| formula | space group | system | method | cell volume per atom [Å³/atom] | measured |
|---|---|---|---|---|---|
| ordered SnS0.5Se0.5 | No. 166 | - | DFT-PBEsol | 24.9 | - |
| PtPd2 | No. 65 | - | WC | 14.7 | - |
| t-HfO2 | - | - | r2SCAN+SOC | 11.1 | HfO2 (P21/c): volume 11.53 Å³/atom (diffraction) |
| Sn | No. 206 | - | PET-OMat-S (machine-learned potential) | 32.9 | Sn (I41/amd): volume 27.05 Å³/atom (diffraction) |
| Mg5ZnO6 | No. 65 | at 8 GPa | rigid-ion Morse (force field) | 9.1 | - |
| paraelectric SbSI | - | +2.4% uniaxial strain along [010] | r2SCAN+D3(BJ) | 30.4 | unstrained SbSI (Pnma): volume 29.49 Å³/atom (diffraction) |
| ordered Zr0.5Ti0.5Si2 | No. 22 | +2.4% uniaxial strain along [100] | PET-OMat-S (machine-learned potential) | 15.8 | - |
| MgAg | No. 166 | - | DFT (LDA) | 17.4 | MgAg (Pm-3m): volume 18.00 Å³/atom (diffraction) |